{"formula": "AgSnGe2Se4", "sg": "Fmm2, orthorhombic", "xc": "r²SCAN", "V/N [Å³/atom]": 23}
{"formula": "C6H8N4", "sg": "Pna21, orthorhombic", "lab value": "volume = 8.45 Å³/atom (100 K, diffraction)", "xc": "r²SCAN+rVV10", "V/N [Å³/atom]": 8}
{"formula": "C15 SmRh2", "lab value": "volume = 17.86 Å³/atom (diffraction)", "xc": "r²SCAN", "V/N [Å³/atom]": 18}
{"formula": "Mn2Pd4Au3", "sg": "C2/m", "xc": "r²SCAN", "V/N [Å³/atom]": 16}
{"formula": "GdTbAg2Te4", "sg": "Cmm2, orthorhombic", "xc": "r²SCAN+rVV10", "V/N [Å³/atom]": 30}
{"formula": "Ca5LaMg6", "sg": "Immm", "xc": "r²SCAN", "V/N [Å³/atom]": 31}
{"formula": "Cu5Al", "sg": "C2/m, monoclinic", "xc": "r²SCAN", "V/N [Å³/atom]": 12}
{"formula": "TaRh2Pt4", "sg": "C2/m, monoclinic", "xc": "r²SCAN", "V/N [Å³/atom]": 15}
{"formula": "CuZnGa4", "sg": "I4/mcm", "xc": "r²SCAN", "V/N [Å³/atom]": 16}
{"formula": "Pd2PtAu8", "sg": "C2/m, monoclinic", "xc": "r²SCAN", "V/N [Å³/atom]": 17}
{"formula": "K2UZrS4", "sg": "P2/m, monoclinic", "xc": "r²SCAN", "V/N [Å³/atom]": 25}
{"formula": "Zr3Fe", "sg": "Immm, orthorhombic", "lab value": "Zr3Fe (Cmcm): volume = 20.09 Å³/atom (diffraction)", "xc": "r²SCAN", "V/N [Å³/atom]": 20}
{"formula": "ZrCo3B", "sg": "Pm-3m, cubic", "xc": "r²SCAN", "V/N [Å³/atom]": 12}
{"formula": "LiCo(SO4)(OH)", "sg": "P21/c, monoclinic", "lab value": "volume = 9.96 Å³/atom (diffraction)", "xc": "r²SCAN+U", "V/N [Å³/atom]": 10}
{"formula": "La5Ir3Al2", "sg": "I213, cubic", "xc": "r²SCAN", "V/N [Å³/atom]": 25}
{"formula": "TlAcS2", "sg": "R-3m", "xc": "r²SCAN+rVV10", "V/N [Å³/atom]": 31}